DFT results

compound, space group, case, experiment, method, remark, result
AlB2-type B₂U, -, "Cᵢ×, in the uranium-rich limit, using a cell of 36 atoms", -, r²SCAN+D4, doubtful: it includes the strain energy of another functional's geometry, E_f 3.14 eV
HfS₆Zr₂, P3̄1m, "atomically thin sheet, layer count 1", -, LDA, -, ionization potential (IP) 6.58 eV
AuSeTe, P2/c, "V_Au× (4-fold site), supercell size: 24 atoms", -, HISS, -, electronic DOS in a window of about ±0.4 eV centered on the Fermi energy 0.288 states/eV per atom
BaO₃Sb, C2/m, -, "BaO3Sb (breathing-distorted cubic perovskite, Fm-3m): smallest direct gap = 2.54 eV (powder, 300 K, diffuse reflectance spectroscopy)", HSE, -, computed Eg 1.40 eV
AuNi₃Sb₈, R3̄, "Sb_Ni×, 48-site supercell, all Δμ = 0 relative to the elemental phases", -, r²SCAN+rVV10, -, E_f 1.75 eV
BiGeTe₃, P1̄, "V_Te× (6-fold site), 30-site supercell, all Δμ = 0 relative to the elemental phases", -, LDA, doubtful: it includes the strain energy of another functional's geometry, E_f 0.82 eV
CaGa4, P-1, -, -, MS-PBEl, -, electronic DOS in a window of about ±0.4 eV centered on the Fermi energy 0.222 states/eV per atom
HfRhCoGa, F-43m, -, -, PBEsol+DMFT, -, maximum dynamically screened moment of a d shell in the paramagnetic state 0.539 μ_B; largest instantaneous d-shell magnetic moment 1.471 μ_B; quasiparticle mass enhancement 1/Z 1.714
Ga₂InSb₃, Cmc2₁, "(110) surface, 8.6 Å slab", -, r²SCAN+D4+SOC, -, ionization potential (IP) 4.76 eV
HNiOF, R3m, "neutral O vacancy, 28-atom cell, from the pure elements", -, r²SCAN, -, E_f 4.03 eV
RhNi3, P63/mmc, "(0001) surface, 6.1 Å film", -, GGA-PBEsol, -, electronic DOS in a window of about ±0.2 eV centered on the Fermi energy 1.685 states/eV per atom; DOS spin polarization near EF -62.85 %; highest spin moment of any atom 0.922 μ_B
MgPt2Ni, I4/mmm, "(100) surface, 3.9 Å film", -, r²SCAN, -, net spin moment 0.27 μ_B/atom
Co₂NiSe₄, I4₁/amd, "P_Se, substituted fraction x = 1/16", -, N12, -, electronic DOS in a window of about ±0.4 eV centered on the Fermi energy 0.583 states/eV per atom
Mo₂Nb₃, I4/mmm, "V_Nb× (14-fold site), supercell size: 25 atoms", -, r²SCAN, -, electronic DOS in a window of about ±0.4 eV centered on the Fermi energy 0.851 states/eV per atom
MnFeAs, F-43m, "(110) surface, 3.8 Å film", -, MS-PBEl, doubtful: it includes the strain energy of another functional's geometry, surface energy σ 1.59 J/m^2
Se₂SnZn, P6₃mc, "atomically thin sheet, 3 layers thick", -, r²SCAN-L, doubtful, conduction band minimum below the vacuum level 6.19 eV
6R-TaSe2, R3m, "Rh substituting for Ta (site 1 of 2), 1 in 8", -, SOGGA, doubtful: it includes the strain energy of another functional's geometry, energy of substitution 1.03 eV
Ag₃RbTe₂, C2/m, "(110) surface, 4.3 Å slab", -, GGA-PBEsol, -, ionization potential (IP) 4.41 eV
I₄Mn, P1̄, -, -, HISS, -, highest spin moment of any atom 4.269 μ_B
Pd₄Pt, I4/m, "(110) surface, 13.0 Å slab", -, r²SCAN, -, electronic DOS in a window of about ±0.2 eV centered on the Fermi energy 1.896 states/eV per atom
Hg₂MgTe₄Zn, R3m, -, -, HLE16, -, CBM effective mass 0.08 m0
CuInSe₃Sr, P2₁/m, "(010) surface, 8.1 Å slab", -, HISS+SOC, -, computed smallest valence-to-conduction band gap at the same k-point 2.585 eV
N₆Sr, Fddd, "V_N× (3-fold site), supercell size: 56 atoms", -, PBE0, -, computed maximum gap around the Fermi energy 3.591 eV; computed E_LUMO − E_HOMO 2.172 eV; cell spin magnetic moment 1 μ_B; highest spin moment of any atom 0.212 μ_B
As₂BaO₈Se, C2/m, -, -, HSE, -, formation energy from the elements -1.40 eV/atom